Task: estimate the PBE result for Ir3Si [#221].
Answer: lowest optical phonon at the zone centre (negative if imaginary) 55.15 cm⁻¹

Task: estimate the PBEsol result for ZrSi2C3 [#186].
Answer: hole mass (harmonic mean over directions) 0.297 m_e

Task: estimate the RPBE result for Ti [#225].
Answer: density of states within about 0.2 eV of the Fermi level 1.629 states/eV per atom and mean Fermi velocity 3.551 10⁵ m/s

Q: What does PBEsol give for SnSi4Ge5 [#82] (under uniaxial strain of -1% in the [100] direction)?
A: The volume is 23 Å³/atom.

Q: What does PBE+rVV10L give for SrRuO3 [#74]?
A: The density of states within about 0.2 eV of the Fermi level is 0.415 states/eV per atom, the spin polarisation near the Fermi level is -37.72 % and the largest spin moment on one atom is 1.320 μB.
Experiment gives SrRuO3 (Pnma) an ordered moment of 1.4 μB (for Ru, neutron powder diffraction).

Task: estimate the PET-OMAD-S+D3(BJ) (machine-learned potential) result for α-NaS [#189] ((0001) biaxial strain, ε = +1.6%).
Answer: volume 21 Å³/atom
When unstrained NaS (R-3m) is measured, the volume is 26.23 Å³/atom (diffraction).

Task: estimate the GW (G0W0 from PBE) result for CaCN2 [#166] (under uniaxial strain of +2.4% in the [11-20] direction).
Answer: calculated smallest direct gap 5.980 eV

Q: What does PBE give for HfGeO4 [#123]?
A: The calculated band gap is 0.0 eV.

Task: estimate the PBE result for a 2D form of SnGeBi4Te8.
Answer: electron affinity 4.3 eV

Task: estimate the r2SCAN result for In3GaPSb3 [#38].
Answer: calculated band gap 0.0 eV

Task: estimate the PBE result for Li8TaO6 [#148].
Answer: volume 9 Å³/atom

Q: What does PBE give for In2AlPSb2 [#12]?
A: The calculated band gap is 0.0 eV.

Task: estimate the PBE result for Ru4Ge3C [#146] (under uniaxial strain of +1% in the [0001] direction).
Answer: mean transverse strain -0.219 %

Q: What does PBE give for ScGaO3 [#148]?
A: The calculated band gap is 4.5 eV.

Q: What does r2SCANh give for La2FeGaO6 [#148] (remark: not the ground state)?
A: The calculated band gap is 2.9 eV.

Q: What does PBE give for Hf2ZrTiO8 [C222] (+3.6% biaxial strain in the (001) plane, other dimensions held)?
A: The energy relative to the unstrained cell is 38.10 meV/atom and the mean in-plane stress, positive in tension is 11.65 GPa.